{"compound": "Na3SbO3", "space_group": "I-43m, #217", "system": "P = 6 GPa", "method": "HSE06@PBE", "calculated VBM–CBM gap [eV]": 4.1}
{"compound": "AgBi2", "space_group": "Cmcm, #63", "method": "PET-OMat-S (machine-learned potential)", "remark": "without LO-TO splitting", "highest phonon wavenumber at q = 0 (without LO–TO splitting) [1/cm]": 97}
{"compound": "alpha-NiS", "space_group": "P63/mmc", "system": "-1.2% biaxial strain in the (0001) plane", "method": "PBEsol", "near-Fermi-level density of states (DOS, window half-width ≈ 0.2 eV) [states/eV per atom]": 0.599, "Fermi velocity averaged over the Fermi surface [10⁵ m/s]": 3.606, "ΔE vs. the undeformed cell [meV/atom]": 3.007, "mean in-plane normal stress in the tension-positive convention [GPa]": -3.017}
{"compound": "Cs2S", "space_group": "P63/mmc", "measured": "Cs2S (Pnma): formation enthalpy -359.8 kJ/mol (298.15 K, National Bureau of Standards evaluated thermochemical table)", "method": "PET-MAD-S 1.6 (machine-learned potential)", "heat of formation [eV per atom]": -1.2}